[BEEF-vdW] skutterudite Ru4LaSb12: G_iso = 46.8 GPa, Young's modulus (isotropic average) = 119 GPa, Poisson's ratio of a randomly oriented polycrystal = 0.271, elastic stiffness coefficient c11 = 175 GPa, elastic stiffness coefficient c12 = 42.6 GPa, elastic stiffness coefficient c13 = 42.6 GPa [measured: C11 = 167.6 GPa (single crystal, 77 K, ultrasound)]
[RPBE] terbium iron garnet (Fe5Tb3O12): G_iso = 63.3 GPa, Young's modulus (isotropic average) = 164 GPa, Poisson's ratio of a randomly oriented polycrystal = 0.296, elastic stiffness coefficient c11 = 216 GPa, elastic stiffness coefficient c12 = 93.2 GPa, elastic stiffness coefficient c13 = 93.2 GPa
[r2SCAN0] TaGa3Ca3Si2O14 [P321, #150]: G_iso = 44.0 GPa, Young's modulus (isotropic average) = 117 GPa, Poisson's ratio of a randomly oriented polycrystal = 0.334, elastic stiffness coefficient c11 = 168 GPa, elastic stiffness coefficient c12 = 80.2 GPa, elastic stiffness coefficient c13 = 83.6 GPa [measured: C11 = 156.3 GPa (impedance and pulse-echo), C12 = 83.15 GPa (4.2 K, ultrasonic pulse-echo), C13 = 70.6 GPa (4.2 K, ultrasonic pulse-echo)]
[r²SCAN] rock-salt RbF [Fm-3m]: G_iso = 14.1 GPa, Young's modulus (isotropic average) = 36.7 GPa, Poisson's ratio of a randomly oriented polycrystal = 0.298, elastic stiffness coefficient c11 = 64.8 GPa, elastic stiffness coefficient c12 = 13.0 GPa, elastic stiffness coefficient c13 = 13.0 GPa [measured: shear modulus = 13 GPa (rocksalt), Young's modulus = 33.35 GPa (NaCl structure, polycrystal, 298 K, Voigt-Reuss-Hill average of single-crystal constants, from single-crystal elastic constants), Poisson's ratio = 0.299 (NaCl structure, polycrystal, 298 K, Voigt-Reuss-Hill average of single-crystal constants, from single-crystal elastic constants), C11 = 55.2 GPa (NaCl type, single crystal, 298 K), C12 = 12.5 GPa (rock salt, single crystal)]
[revTPSS] zincblende ZnS [F-43m, #216]: G_iso = 31.4 GPa, Young's modulus (isotropic average) = 82.3 GPa, Poisson's ratio of a randomly oriented polycrystal = 0.311, elastic stiffness coefficient c11 = 97.5 GPa, elastic stiffness coefficient c12 = 60.0 GPa, elastic stiffness coefficient c13 = 60.0 GPa [measured: shear modulus = 32.3 GPa (sphalerite), Young's modulus = 74.5 GPa (Cleartran grade), Poisson's ratio = 0.32 (polycrystal, 298 K, multispectral grade, vapor deposited), C11 = 101 GPa (zincblende), C12 = 65 GPa (cubic, single crystal)]
[LDA] Ni2LuB2C [I4/mmm, #139]: G_iso = 82.7 GPa, Young's modulus (isotropic average) = 221 GPa, Poisson's ratio of a randomly oriented polycrystal = 0.335, elastic stiffness coefficient c11 = 317 GPa, elastic stiffness coefficient c12 = 192 GPa, elastic stiffness coefficient c13 = 161 GPa [measured: C11 = 293.9 GPa (77 K, ultrasonic phase method), C12 = 163.4 GPa (77 K, ultrasonic phase method)]
[BEEF-vdW] Ti3SiC2 [P6_3/mmc, #194]: G_iso = 141 GPa, Young's modulus (isotropic average) = 338 GPa, Poisson's ratio of a randomly oriented polycrystal = 0.197, elastic stiffness coefficient c11 = 363 GPa, elastic stiffness coefficient c12 = 88.1 GPa, elastic stiffness coefficient c13 = 104 GPa [measured: shear modulus = 133.6 GPa (298 K, ultrasonic sound velocity), Young's modulus = 343 GPa (300 K, resonant ultrasound spectroscopy), Poisson's ratio = 0.2 (polycrystal)]
[PBEsol] Lu2O3 [Ia-3]: G_iso = 72.0 GPa, Young's modulus (isotropic average) = 188 GPa, Poisson's ratio of a randomly oriented polycrystal = 0.305, elastic stiffness coefficient c11 = 242 GPa, elastic stiffness coefficient c12 = 120 GPa, elastic stiffness coefficient c13 = 120 GPa [measured: shear modulus = 69.31 GPa (Mn2O3 type, polycrystal, 293 K, 96% dense, resonance), Young's modulus = 180 GPa (cubic), Poisson's ratio = 0.287 (Mn2O3 type, polycrystal, 293 K, 96% dense, resonance)]
[PBE0] AlB2-type TaB2 [P6/mmm]: G_iso = 221 GPa, Young's modulus (isotropic average) = 541 GPa, Poisson's ratio of a randomly oriented polycrystal = 0.225, elastic stiffness coefficient c11 = 659 GPa, elastic stiffness coefficient c12 = 137 GPa, elastic stiffness coefficient c13 = 218 GPa [measured: shear modulus = 228 GPa (powder), Young's modulus = 551 GPa]
[rVV10] alpha-Mn2SiO4: G_iso = 33.9 GPa, Young's modulus (isotropic average) = 88.5 GPa, Poisson's ratio of a randomly oriented polycrystal = 0.306, elastic stiffness coefficient c11 = 170 GPa, elastic stiffness coefficient c12 = 72.2 GPa, elastic stiffness coefficient c13 = 36.6 GPa [measured: shear modulus = 54.6 GPa (olivine, single crystal, 298 K, Hill average of single-crystal constants, resonance), Poisson's ratio = 0.315 (300 K, isotropic, derived from measured elastic moduli)]
[SCAN] hexagonal CdS: G_iso = 17.2 GPa, Young's modulus (isotropic average) = 47.2 GPa, Poisson's ratio of a randomly oriented polycrystal = 0.372, elastic stiffness coefficient c11 = 85.8 GPa, elastic stiffness coefficient c12 = 53.3 GPa, elastic stiffness coefficient c13 = 45.8 GPa [measured: shear modulus = 15 GPa (hexagonal, 293 K, polycrystal average from single-crystal data), Young's modulus = 42 GPa (hexagonal, polycrystal, 293 K), Poisson's ratio = 0.38, C11 = 81 GPa (hexagonal, single crystal), C12 = 53.21 GPa (hexagonal, single crystal, 298 K), C13 = 46.2 GPa (hexagonal, single crystal)]
[BEEF-vdW] CuBiOSe [P4/nmm, #129]: G_iso = 26.4 GPa, Young's modulus (isotropic average) = 70.2 GPa, Poisson's ratio of a randomly oriented polycrystal = 0.332, elastic stiffness coefficient c11 = 127 GPa, elastic stiffness coefficient c12 = 54.2 GPa, elastic stiffness coefficient c13 = 49.0 GPa [measured: Young's modulus = 76.5 GPa (tetragonal, ZrSiCuAs type), Poisson's ratio = 0.25]
[B3LYP] perovskite OsNaO3: G_iso = 99.3 GPa, Young's modulus (isotropic average) = 248 GPa, Poisson's ratio of a randomly oriented polycrystal = 0.247, elastic stiffness coefficient c11 = 288 GPa, elastic stiffness coefficient c12 = 76.9 GPa, elastic stiffness coefficient c13 = 137 GPa
[PBEsol] AlCaLiF6 (LiCAF): G_iso = 36.9 GPa, Young's modulus (isotropic average) = 94.3 GPa, Poisson's ratio of a randomly oriented polycrystal = 0.277, elastic stiffness coefficient c11 = 117 GPa, elastic stiffness coefficient c12 = 43.4 GPa, elastic stiffness coefficient c13 = 51.7 GPa [measured: Young's modulus = 110 GPa (single crystal)]
[r2SCAN+D3] rock-salt NaBr [Fm-3m]: G_iso = 14.7 GPa, Young's modulus (isotropic average) = 36.8 GPa, Poisson's ratio of a randomly oriented polycrystal = 0.249, elastic stiffness coefficient c11 = 54.0 GPa, elastic stiffness coefficient c12 = 9.6 GPa, elastic stiffness coefficient c13 = 9.6 GPa [measured: shear modulus = 11.4 GPa, Young's modulus = 28 GPa (cubic, polycrystal, 293 K), Poisson's ratio = 0.26 (cubic, polycrystal, 293 K), C11 = 38.7 GPa (rock-salt, single crystal, 293 K), C12 = 10.01 GPa (cubic, single crystal, 300 K)]
[RPBE] parascandolaite (MgKF3): G_iso = 37.3 GPa, Young's modulus (isotropic average) = 91.8 GPa, Poisson's ratio of a randomly oriented polycrystal = 0.230, elastic stiffness coefficient c11 = 99.8 GPa, elastic stiffness coefficient c12 = 35.1 GPa, elastic stiffness coefficient c13 = 35.1 GPa [measured: shear modulus = 48.8 GPa, Poisson's ratio = 0.234 (cubic perovskite, 298 K, Hill average of single-crystal elastic constants, ultrasonic pulse), C11 = 138 GPa, C12 = 43.6 GPa]